Calculated properties

compound & space group & case & method & remark & result & expt. \\
\hline
RhCoTa & C2/m, #12 & - & HSE06 & - & volume 13.6 Å³/atom & - \\
InTlSeCl$_6$ & I$\bar{4}$, #82 & -1.6% [001] uniaxial strain & MACE-MPA-0 (machine-learned potential) & - & energy relative to the unstrained cell 0.245 meV/atom; uniaxial stress, positive in tension -0.166 GPa & - \\
SnNiNb & F$\bar{4}$3m, #216 & - & r2SCAN & - & resistivity at 300 K 76.7 μΩ cm & - \\
lead titanium oxide & P2$_1$/m, #11 & - & PET-OMAD-S (machine-learned potential) & - & volume 15.4 Å³/atom & PbTiO3 (P4mm): volume = 12.68 Å³/atom (298 K, diffraction) \\
hexagonal gallium sesquisulfide & - & +1% biaxial strain parallel to (0001) & MACE-MPA-0 (machine-learned potential) & - & energy relative to the unstrained cell 0.895 meV/atom; mean in-plane stress, positive in tension 0.600 GPa & - \\
CaAg2In & Fm-3m & at 3 GPa & r2SCAN & without LO-TO splitting & highest zone-center phonon 212 cm-1 & - \\
In$_2$CdZr & P4/mmm, #123 & - & HSE06 & - & formation energy -0.32 eV/atom & - \\
Tl$_2$SCl$_6$ & Fm$\bar{3}$m, #225 & - & LC-ωPBE & - & calculated band gap 7.46 eV & - \\
Cs2Sn2Cl5I & Amm2 & - & PBEsol & without LO-TO splitting & highest zone-center phonon 235 cm-1 & - \\
Cs2F5Zn & P4/mmm, tetragonal & -2% (001) biaxial strain & PBEsol & without LO-TO splitting & highest zone-center phonon 466 cm-1 & - \\
Y$_3$N$_2$ & C2/m, #12 & - & PBEsol & - & calculated band gap 0.00 eV & - \\
Al$_2$AgV & P4/mmm, #123 & - & PET-OMAD-S (machine-learned potential) & without LO-TO splitting & highest zone-center phonon 330 cm-1 & - \\
epsilon-tetramanganese nitride & - & P = 6 GPa & PBEsol & - & volume 9.8 Å³/atom & Mn4N (Pm-3m) at ambient pressure: volume = 11.57 Å³/atom (diffraction) \\
RbK2H3 & Immm & - & r2SCAN & - & formation energy -0.22 eV/atom & - \\
Zn$_2$Sr$_3$Ba & P4mm, #99 & - & HSE06 & - & density of states within about 0.2 eV of the Fermi level 0.838 states/eV per atom & - \\
In3Al2As5 & Imm2 & on the lattice of In3Al2P5 & LDA & - & calculated band gap 0.87 eV & - \\